Simulation summary

Li2InBiS4 (C2/m) by vdW-DF => hole effective mass (harmonic mean over directions) 0.684 mₑ
HfTi3Si4 (Pm), (001) biaxial strain, ε = -1% by PBEsol => DOS within ~0.2 eV of EF 0.291 states/eV per atom, strain energy 2.825 meV/atom, average in-plane stress (tensile positive) -2.983 GPa
MgZn3O4 (Cm) by LDA => volume 11.4 Å³/atom
WC-type NbN by SevenNet-0 (machine-learned potential) (remark: without LO-TO splitting) => maximum zone-center phonon frequency (no LO-TO splitting) 576 cm⁻¹
VWN2 (Imm2), -2% uniaxial strain along [100] by r²SCAN => DOS within ~0.2 eV of EF 0.495 states/eV per atom, ⟨vF⟩ 4.156 10⁵ m/s, strain energy 7.942 meV/atom, uniaxial stress (tension positive) -13.56 GPa
YF3 (R-3c) by PBEsol => static dielectric constant κ 6.3; vs observed: YF3 (Pnma): static permittivity = 8.573 (along a, 295 K, polarized infrared reflectance)
Hf2Ti3N5 (R-3m), (0001) biaxial strain, ε = +2% by SCAN => DOS within ~0.2 eV of EF 0.388 states/eV per atom
In2PAs (P-4m2), -0.8% biaxial strain in the (110) plane by PBEsol (remark: doubtful: the gap is so narrow that the bands may be crossed or inverted) => calculated lowest direct bandgap 0.101 eV
C14 W2Ni3Si, uniaxially strained by -1.5% along [0001], zero transverse strain by r2SCAN+rVV10 => DOS within ~0.4 eV of EF 0.849 states/eV per atom, strain energy 4.790 meV/atom, uniaxial stress (tension positive) -8.830 GPa
LaCrGe3 (P6_3/mmc), FM ordering by PBEsol => DOS within ~0.2 eV of EF 0.393 states/eV per atom, spin polarisation in the vicinity of the Fermi level -45.06 %, maximum spin magnetic moment on a single atom 1.571 μB; vs observed: LaCrGe3 (hexagonal BaNiO3-type, P63/mmc): ordered moment = 1.25 μB (for Cr)
AlBAsSb (R3m) by r2SCAN+rVV10 => DOS within ~0.2 eV of EF 0.285 states/eV per atom
Be12Pt (I4/mmm), uniaxially strained by +2.25% along [001], zero transverse strain by CHGNet 0.3.0 (machine-learned potential) => strain energy 2.264 meV/atom, uniaxial stress (tension positive) 3.474 GPa
Ag3Pd3Sb2 (I-4m2) by PBEsol => volume 17.1 Å³/atom
As2AlB3N6 (P3m1), pressurized to 4 GPa by r2SCAN+D3(BJ) => DOS within ~0.4 eV of EF 0.179 states/eV per atom
MoSe2, freestanding sheet, lattice fixed to that of MoS2 by PBE => electron affinity (EA) 3.79 eV
InGaN2 (P3m1), (10-10) biaxial strain, ε = -1% by GFN1-xTB (tight binding) => volume 14.8 Å³/atom
Pb3ZrNb2O9 (Pm) by LDA => formation energy from the elements -2.54 eV atom⁻¹
GeSi2O6 (C222), (001) biaxial strain, ε = -0.5% by PET-OMat-S+D3(BJ) (machine-learned potential) => strain energy 0.248 meV/atom, average in-plane stress (tensile positive) -0.527 GPa
Ruddlesden–Popper Sr3Ru2O7 (I4/mmm), -2.25% uniaxial deformation along [110] by PBE => unit-cell edge length a 3.945 Å, lattice constant c 20.58 Å, crystal density 5.986 g/cm³, ⟨dNN⟩ 2.130 Å, minimum first-shell distance around Sr 2.466 Å, maximum first-shell bond length around strontium 2.843 Å; vs observed: unstrained Sr3Ru2O7 (I4/mmm): a = 3.88, c = 20.68 Å
SbSI (Pnma) by r2SCAN+rVV10 (remark: doubtful) => hole effective mass (harmonic mean over directions) 0.599 mₑ
AgInBi2 (Immm), (001) biaxial strain, ε = +2% by PBE => unit-cell edge length a 3.611 Å, lattice parameter b 4.771 Å, lattice constant c 13.49 Å, crystal density 9.152 g/cm³, ⟨dNN⟩ 3.033 Å, minimum first-shell distance around Bi 3.075 Å
MoSbBr (P-6m2) by r2SCAN+rVV10 => DOS within ~0.2 eV of EF 0.902 states/eV per atom
In3GaP4 (P-43m), -3% biaxial strain in the (001) plane, other dimensions held by HSE06@PBE => calculated bandgap energy 1.90 eV; vs observed: In0.75Ga0.25P (P63mc): band gap = 1.6 eV (nanostructure, 10 K, photoluminescence assigned to band-to-band emission)
PbO, sheet by HSE06 => electron affinity (EA) 1.71 eV